* monoclinic TcAu2I6 (space group C2/m, #12): r2SCAN+rVV10 computed VBM–CBM gap 0.49 eV
* Mn9O10 (space group P2): r2SCAN+U enthalpy of formation -1.86 eV atom⁻¹
* trigonal WNiHg2O6 (space group P312, #149): r2SCAN+U (remark: the magnetic order is undecided) magnetic moment per atom 0.10 μ_B/atom
* RbGeI3 (space group Pm-3m): r2SCAN ρ 4.34 g/cm³, decomposition energy (negative if stable) 37 meV/atom, cohesive energy E_c 2.54 eV atom⁻¹
* hexagonal Ga3RhNi2Y3 (space group P-62m, #189), no spin: r2SCAN B_0 105 GPa
* thortveitite-type copper pyroarsenate: r2SCAN magnetic moment per atom 0.00 μ_B/atom
* braggite Pt3PdS4: HSEsol mean atomic volume 16.6 Å³ per atom
* hexagonal KTl2CO3Cl (space group P63/mmc, #194): r2SCAN+rVV10 ρ 5.78 g/cm³, decomposition energy (negative if stable) 7 meV/atom, cohesive energy E_c 4.40 eV atom⁻¹
* orthorhombic InMnY (space group Pnma, #62): r2SCAN enthalpy of formation -0.40 eV atom⁻¹
* trigonal VIn2Te4 (space group P-3m1, #164): r2SCAN+rVV10 ρ 5.69 g/cm³, decomposition energy (negative if stable) -5 meV/atom, cohesive energy E_c 3.38 eV atom⁻¹
* hexagonal Fe3MnZr2 (space group P63/mmc, #194): r2SCAN mean atomic volume 15.3 Å³ per atom
* orthorhombic Co4Sc3Ge4 (space group Immm, #71): r2SCAN computed VBM–CBM gap 0.00 eV
* tetragonal Sn2AuCs2 (space group I-4, #82): HSE06 computed VBM–CBM gap 1.14 eV
* MgRh3 (space group Pm-3m): r2SCAN enthalpy of formation -0.20 eV atom⁻¹
* trigonal sodium hydrosulfide (NaHS) (space group P3112, #151): r2SCAN ρ 1.61 g/cm³, decomposition energy (negative if stable) 13 meV/atom, cohesive energy E_c 2.92 eV atom⁻¹ [experimental value: NaHS (rhombohedral, R-3m): density = 1.79 g/cm³]
* hexagonal ZnSrOSe (space group P63mc, #186): r2SCANh mean atomic volume 20.6 Å³ per atom
* monoclinic calcium borohydride (Ca(BH4)2) (space group Cm, #8): HSE06 computed VBM–CBM gap 6.49 eV
* orthorhombic Fe3K2S4 (space group Ibam, #72): r2SCAN ρ 3.23 g/cm³, decomposition energy (negative if stable) -7 meV/atom, cohesive energy E_c 4.00 eV atom⁻¹
* tetragonal titanium trifluoride (TiF3) (space group I41/a, #88): r2SCAN+U mean atomic volume 18.9 Å³ per atom [experimental value: TiF3 (R-3c): volume = 14.53 Å³/atom (diffraction)]
* hexagonal InZnCa (space group P63/mmc, #194): r2SCAN ρ 5.14 g/cm³, cohesive energy E_c 2.43 eV atom⁻¹, total density of states (TDOS) at E_F 0.33 per eV per atom
* NaSiH3 (space group R3m): HSE06 computed VBM–CBM gap 3.55 eV
* cubic Bi2CsF7 (space group Fm-3m, #225): r2SCAN magnetic moment per atom 0.00 μ_B/atom
* triclinic IrBiLaO6 (space group P-1, #2): r2SCAN energy of the FM state above the lowest magnetic order (collinear or noncollinear) 183 meV per magnetic atom
* monoclinic RuLi3O4 (space group P2/c, #13): r2SCAN enthalpy of formation -1.81 eV atom⁻¹